{"compound": "scheelite-type barium molybdate", "system": "pressurized to 12 GPa", "method": "PET-OMAD-S (machine-learned potential)", "volume [Å³ per atom]": 14.2, "expt.": "BaMoO4 (I41/a) at ambient pressure: volume = 16.67 Å³/atom (298 K, diffraction)"}
{"compound": "CsLaS2", "space_group": "R-3m", "method": "PET-OMAD-S (machine-learned potential)", "volume [Å³ per atom]": 31.4}
{"compound": "alpha-gallium oxide", "system": "pressurized to 3 GPa", "method": "PBEsol", "volume [Å³ per atom]": 9.6, "expt.": "Ga2O3 (C2/m) at ambient pressure: volume = 10.44 Å³/atom (273 K, diffraction)"}
{"compound": "ordered AlAs₀.₅P₀.₅", "space_group": "P4̄m2", "system": "periodic 2/2 multilayer", "method": "PW91", "volume [Å³ per atom]": 22.1}
{"compound": "Si2GeSn", "space_group": "Fmm2", "system": "-0.5% uniaxial strain along [010]", "method": "PET-OMat-S (machine-learned potential)", "volume [Å³ per atom]": 26.0}
{"compound": "Ta₂WN₃", "space_group": "P6̄2m", "method": "PBEsol", "volume [Å³ per atom]": 11.1}
{"compound": "rutile tin dioxide", "system": "ε_biax = -2% in the (001) plane", "method": "PBEsol", "volume [Å³ per atom]": 11.9, "expt.": "unstrained SnO2 (P42/mnm): volume = 11.92 Å³/atom (diffraction)"}
{"compound": "lithium scandate (LiScO₂)", "space_group": "I4₁/amd", "method": "PBEsol", "volume [Å³ per atom]": 10.0}
{"compound": "chalcopyrite silver gallium sulfide", "space_group": "I4̄2d", "method": "PBE", "volume [Å³ per atom]": 22.3, "expt.": "volume = 21.30 Å³/atom (diffraction)"}
{"compound": "TaNb₂N₃", "space_group": "P6̄m2", "method": "PET-OMAD-S (machine-learned potential)", "volume [Å³ per atom]": 10.7}
{"compound": "rock-salt lithium chloride", "space_group": "Fm3̄m", "system": "pressurized to 2.5 GPa", "method": "PBE", "volume [Å³ per atom]": 15.9, "expt.": "LiCl (Fm-3m) at ambient pressure: volume = 17.00 Å³/atom (diffraction)"}
{"compound": "ordered Ge₀.₂₅Si₀.₇₅", "space_group": "P4̄m2", "system": "ε_biax = +3.6% in the (110) plane", "method": "PET-OMAD-S (machine-learned potential)", "volume [Å³ per atom]": 21.3}
{"compound": "hcp rhenium", "system": "ε_biax = -1.2% in the (0001) plane", "method": "PBE", "volume [Å³ per atom]": 14.7, "expt.": "unstrained Re (P63/mmc): volume = 14.71 Å³/atom (diffraction)"}
{"compound": "ZB gallium arsenide", "method": "LAK", "volume [Å³ per atom]": 23.9, "expt.": "volume = 22.59 Å³/atom (diffraction)"}
{"compound": "rock-salt calcium sulfide", "space_group": "Fm3̄m", "method": "r2SCAN", "volume [Å³ per atom]": 23.2, "expt.": "volume = 23.03 Å³/atom (diffraction)"}
{"compound": "Ti₂CGe MAX phase", "system": "pressurized to 3 GPa", "method": "PBEsol", "volume [Å³ per atom]": 12.8}